{"formula": "cubic CsAgPdBr6", "sg": "F-43m, No. 216", "xc": "r2SCAN+rVV10", "density ρ [g/cm^3]": 4.78, "energy relative to the most stable decomposition products [meV atom⁻¹]": 103, "cohesion energy [eV atom⁻¹]": 2.60, "density of states at the Fermi level [per eV per atom]": 0.35}
{"formula": "tetragonal LiWF5", "sg": "P4/n, No. 85", "xc": "r2SCAN+U", "E_f [eV atom⁻¹]": -2.9}
{"formula": "tetragonal YRhSi", "sg": "P4/nmm, No. 129", "xc": "r²SCAN", "E_f [eV atom⁻¹]": -1.1}
{"formula": "YCu2GeSi", "sg": "I4mm", "xc": "r²SCAN", "G [GPa]": 71, "Young modulus [GPa]": 178}
{"formula": "tavorite Fe(SO4)F", "sg": "C2/c, No. 15", "xc": "r2SCAN+U", "largest atomic magnetic moment [μB]": 4.04, "magnetic polarization J [T]": 0.00, "magnetic energy difference ΔE = E_other − EFM (lowest-energy other order) [meV per magnetic atom]": -56.3, "experiment": "ordered moment 4.32 μB (for Fe, at 2 K, by neutron diffraction)"}
{"formula": "tetragonal TaCo2Ni7", "sg": "P4/nmm, No. 129", "case": "compare: mixture", "xc": "GGA-PBEsol", "PBEsol equilibrium volume [Å³ per atom]": 11.03, "E_f (PBEsol) [eV atom⁻¹]": -0.132, "largest magnetic moment on any atom in GGA-PBEsol [μB]": 1.84}
{"formula": "monoclinic NbSeCl3", "sg": "P2/c, No. 13", "xc": "r2SCAN+D4", "magnetization M [μ_B/atom]": 0.0}
{"formula": "La2PtN2", "sg": "I4/mmm", "xc": "r²SCAN", "magnetization M [μ_B/atom]": 0.0}
{"formula": "monoclinic Hf2TiO6", "sg": "C2/c, No. 15", "xc": "GGA-PBE", "E_f [eV atom⁻¹]": -3.3}
{"formula": "TaFeAs", "sg": "Pnma", "case": "compare: mixture", "xc": "PBE against the same mixture", "formation energy from competing phases (GGA-PBE) [meV atom⁻¹]": -27}
{"formula": "monoclinic N2S3Cl2", "sg": "P21, No. 4", "xc": "r2SCAN+D4", "E_f [eV atom⁻¹]": 0.1}
{"formula": "triclinic GdBiI5Br", "sg": "P-1, No. 2", "xc": "r2SCAN+rVV10", "density ρ [g/cm^3]": 5.35, "energy relative to the most stable decomposition products [meV atom⁻¹]": 27, "cohesion energy [eV atom⁻¹]": 3.06}
{"formula": "orthorhombic MgBe2O3", "sg": "Cmc21, No. 36", "xc": "AFQMC on cohesion (against r2SCAN)", "cohesive energy correction ΔE_coh from AFQMC [eV atom⁻¹]": -0.09}
{"formula": "half-Heusler MgAgAs", "xc": "r²SCAN", "density ρ [g/cm^3]": 5.70, "cohesion energy [eV atom⁻¹]": 2.74, "density of states at the Fermi level [per eV per atom]": 0.05}
{"formula": "orthorhombic TbSbS3", "sg": "Cmc21, No. 36", "xc": "r²SCAN", "density ρ [g/cm^3]": 5.31}
{"formula": "triclinic AsBrCl7", "sg": "P-1, No. 2", "xc": "r2SCAN+rVV10", "volume per atom [Å³ per atom]": 29}
{"formula": "tetragonal YAgSe2", "sg": "I41/amd, No. 141", "xc": "an optimally tuned hybrid (PBE-based, with a spin-orbit correction)", "calculated lowest direct band gap minus fundamental band gap from the optimally tuned hybrid [eV]": 1.47}
{"formula": "orthorhombic NaCrCl3", "sg": "Pnma, No. 62", "xc": "r2SCAN+rVV10", "density ρ [g/cm^3]": 2.86, "energy relative to the most stable decomposition products [meV atom⁻¹]": 13, "cohesion energy [eV atom⁻¹]": 3.48}
{"formula": "hexagonal KNiAs", "sg": "P63/mmc, No. 194", "xc": "r2SCAN+rVV10", "E_f [eV atom⁻¹]": -0.3}
{"formula": "monoclinic Li3Ti4O9", "sg": "Cm, No. 8", "xc": "HSE", "calculated energy gap [eV]": 0.0}
{"formula": "tetragonal Ti5Ga3", "sg": "I4/mcm, No. 140", "xc": "GGA-PBE", "largest atomic magnetic moment [μB]": 0.44, "magnetic polarization J [T]": 0.21, "unsigned degree of spin polarisation at EF [%]": 31, "magnetic energy difference ΔE = E_other − EFM (lowest-energy other order) [meV per magnetic atom]": 3}
{"formula": "rhombohedral Tl2O", "sg": "R-3m, No. 166", "xc": "r2SCAN+rVV10", "bulk modulus B0 [GPa]": 29}
{"formula": "orthorhombic Cs2AgNbS4", "sg": "Fddd, No. 70", "xc": "r2SCAN+rVV10", "density ρ [g/cm^3]": 3.89, "cohesion energy [eV atom⁻¹]": 4.21}
{"formula": "trigonal Ni2MnI2", "sg": "P-3m1, No. 164", "xc": "r2SCAN+rVV10", "E_f [eV atom⁻¹]": 0.0}
{"formula": "trigonal Ta2CS2", "sg": "P3m1, No. 156", "xc": "r2SCAN+rVV10", "volume per atom [Å³ per atom]": 16}
{"formula": "CeRu2B2", "sg": "Fddd", "xc": "r²SCAN", "density ρ [g/cm^3]": 8.23, "energy relative to the most stable decomposition products [meV atom⁻¹]": -27, "cohesion energy [eV atom⁻¹]": 6.39, "density of states at the Fermi level [per eV per atom]": 0.80}
{"formula": "tetragonal LuPt2BeSi", "sg": "P4/nmm, No. 129", "xc": "r²SCAN", "E_f [eV atom⁻¹]": -1.0}
{"formula": "tetragonal BiOBr", "sg": "P4/nmm", "xc": "DD-RSH-CAM with spin-orbit coupling", "calculated energy gap [eV]": 3.2, "experiment": "band gap 2.7 eV (matlockite, indirect, approximate value)"}
{"formula": "gamma-MnO(OH)", "sg": "P21/c", "xc": "PBEsol+U+V", "d-projected weight at the valence-band maximum (VBM) within PBEsol+U+V [%]": 24, "mean U_LR [eV]": 6.88, "mean linear-response V (metal–ligand) [eV]": 0.93}
{"formula": "hexagonal BPO4", "sg": "P61, No. 169", "xc": "r²SCAN", "density ρ [g/cm^3]": 2.71, "energy relative to the most stable decomposition products [meV atom⁻¹]": 16, "cohesion energy [eV atom⁻¹]": 5.95, "experiment": "BPO4 (high-cristobalite type, I-4): density 2.76 g/cm³ (flotation)"}
{"formula": "trigonal LiLuZnAs2", "sg": "P3m1, No. 156", "xc": "HSE", "calculated energy gap [eV]": 0.9}
{"formula": "rhombohedral SnBiAsTe", "sg": "R-3m, No. 166", "xc": "r2SCAN+rVV10", "magnetization M [μ_B/atom]": 0.0}